First-principles data

Q: What does SCAN give for cubic Cs₂AgIrCl₆ [Fm3̄m]?
A: The hole mass (harmonic mean over directions) is 2.739 m_e.

Q: What does PBEsol+D3(BJ) give for hexagonal zinc(II) sulfide (+3.6% shear strain between [1-100] and [11-20])?
A: The hole mass (harmonic mean over directions) is 0.428 m_e.
In the lab, unstrained ZnS (P63mc) shows a hole mass of 0.49 m_e (in the basal plane, top).

Q: What does vdW-DF-C09 give for TiRuAl2 [F-43m] (+2.25% biaxial strain in the (111) plane) (remark: doubtful: the gap is so narrow that the bands may be inverted)?
A: The hole mass (harmonic mean over directions) is 0.650 m_e.

Task: estimate the LDA result for rhombohedral MgCd₅ZnTe₇ [R3m].
Answer: hole mass (harmonic mean over directions) 0.182 m_e

Q: What does mTASK give for monoclinic Mg₃WN₄ [C2/m] (-0.5% biaxial strain in the (001) plane)?
A: The hole mass (harmonic mean over directions) is 0.804 m_e.

Q: What does r2SCAN give for Sr2OTe [P4/nmm]?
A: The hole mass (harmonic mean over directions) is 0.711 m_e, the shear modulus (Hill average) is 18.52 GPa, the Young's modulus (Hill average) is 49.14 GPa, the elastic constant C11 is 72.65 GPa and the elastic constant C12 is 65.67 GPa.

Task: estimate the r2SCAN result for SrCaTi4O10 [P1] (-3% biaxial strain in the (100) plane) (remark: doubtful).
Answer: hole mass (harmonic mean over directions) 1.247 m_e

Task: estimate the r²SCAN+D3(BJ) result for rhombohedral Lu₂CCl₂ [R3̄m] (at 2 GPa).
Answer: hole mass (harmonic mean over directions) 0.930 m_e

Q: What does r²SCAN+rVV10 give for hexagonal ordered Ge₀.₇₅Si₀.₂₅C [P6̄m2] (+2% uniaxial strain along [11-20])?
A: The hole mass (harmonic mean over directions) is 0.651 m_e, the energy relative to the unstrained cell is 7.965 meV/atom and the uniaxial stress, positive in tension is 8.477 GPa.

Task: estimate the r²SCAN+rVV10 result for Mo2O2ICl7 [P1] (remark: doubtful).
Answer: hole mass (harmonic mean over directions) 3.046 m_e

Q: What does LDA give for wurtzite ZnTe [P63mc]?
A: The hole mass (harmonic mean over directions) is 0.228 m_e.
As measured, ZnTe (zincblende, F-43m) has a hole mass of 0.65 m_e (300 K).

Task: estimate the TASK result for CaF2 [Fm-3m] (+1% uniaxial strain along [111], other dimensions held).
Answer: hole mass (harmonic mean over directions) 2.157 m_e

Q: What does r2SCAN give for CuVF6 [R-3] (remark: doubtful)?
A: The hole mass (harmonic mean over directions) is 1.222 m_e.

Task: estimate the rev-vdW-DF2 result for tetragonal NaHSe (sodium hydroselenide) [P4mm] (remark: doubtful).
Answer: hole mass (harmonic mean over directions) 1.208 m_e

Q: What does LDA give for monoclinic ordered Cd₀.₅Hg₀.₂₅Zn₀.₂₅Te [Pm]?
A: The hole mass (harmonic mean over directions) is 0.106 m_e.

Task: estimate the HSE06 result for orthorhombic FeSi₂ (iron disilicide) [Cmce] (-1.5% biaxial strain in the (100) plane) (remark: doubtful: two programs disagree under PBEsol).
Answer: hole mass (harmonic mean over directions) 0.260 m_e
In experiments on unstrained FeSi2 (Cmce), the hole mass is 0.9 m_e (multi-band fit to Udono's measured conductivity).

Q: What does PBEsol give for KInCl3 [R3]?
A: The hole mass (harmonic mean over directions) is 1.206 m_e, the shear modulus (Hill average) is 6.04 GPa, the Young's modulus (Hill average) is 16.39 GPa, the elastic constant C11 is 30.51 GPa and the elastic constant C12 is 18.93 GPa.

Task: estimate the PBEsol result for rhombohedral Mg₂HfGeO₆ [R3] (remark: doubtful).
Answer: hole mass (harmonic mean over directions) 1.660 m_e

Q: What does PBEsol give for tetragonal Sr₄Hf₃O₁₀ [I4/mmm] (at 10 GPa)?
A: The hole mass (harmonic mean over directions) is 1.293 m_e.

Q: What does mBJ give for rhombohedral ZnSe (zinc monoselenide) [R3m]?
A: The hole mass (harmonic mean over directions) is 0.430 m_e.
In the lab, ZnSe (F-43m) shows a hole mass of 0.6 m_e (density-of-states).

Task: estimate the rVV10 result for monoclinic C₁₀H₆Tl₂F₄N₄ [C2/m] (at 4 GPa) (remark: doubtful).
Answer: hole mass (harmonic mean over directions) 2.119 m_e

Task: estimate the LDA result for orthorhombic Cl (elemental chlorine) [Pbca] (at 6 GPa).
Answer: hole mass (harmonic mean over directions) 0.991 m_e

Task: estimate the TASK result for orthorhombic Sb₂SO₆ [Ccce] (on the lattice of Sb2SeO6).
Answer: hole mass (harmonic mean over directions) 1.390 m_e and median energy of the optical transitions 7.217 eV

Task: estimate the LDA result for a sheet of Ge2Bi2Se5.
Answer: hole mass (harmonic mean over directions) 0.757 m_e

Task: estimate the PBEsol result for wolframite nickel tungsten oxide (+1.5% uniaxial strain along [010]) (remark: doubtful).
Answer: hole mass (harmonic mean over directions) 1.055 m_e

Task: estimate the PBEsol result for Sr3Ta2O8 [R-3m] (+1% uniaxial strain along [1-100]) (remark: doubtful).
Answer: hole mass (harmonic mean over directions) 2.165 m_e

Task: estimate the r²SCAN+D3(BJ) result for monoclinic C₅FeO₅ [C2/c] (at 6 GPa) (remark: doubtful).
Answer: hole mass (harmonic mean over directions) 5.463 m_e

Task: estimate the r²SCAN+rVV10 result for orthorhombic Sn₃ZnO₄ [Amm2].
Answer: hole mass (harmonic mean over directions) 0.689 m_e

Task: estimate the rVV10 result for monoclinic C₈H₂F₄O₄ [C2/m] (at 4.5 GPa).
Answer: hole mass (harmonic mean over directions) 3.781 m_e

Task: estimate the PBEsol result for tetragonal Ba₄SnCl₁₀ [I4/m].
Answer: hole mass (harmonic mean over directions) 2.170 m_e

Task: estimate the PBEsol result for CsRbPdGe2 [P-6m2].
Answer: hole mass (harmonic mean over directions) 0.565 m_e, shear modulus (Hill average) 7.29 GPa, Young's modulus (Hill average) 19.28 GPa and Poisson's ratio (Hill average) 0.323

Q: What does LDA give for CdMnS2 [Cm] (+1% biaxial strain in the (100) plane, other dimensions held) (remark: doubtful)?
A: The hole mass (harmonic mean over directions) is 0.909 m_e.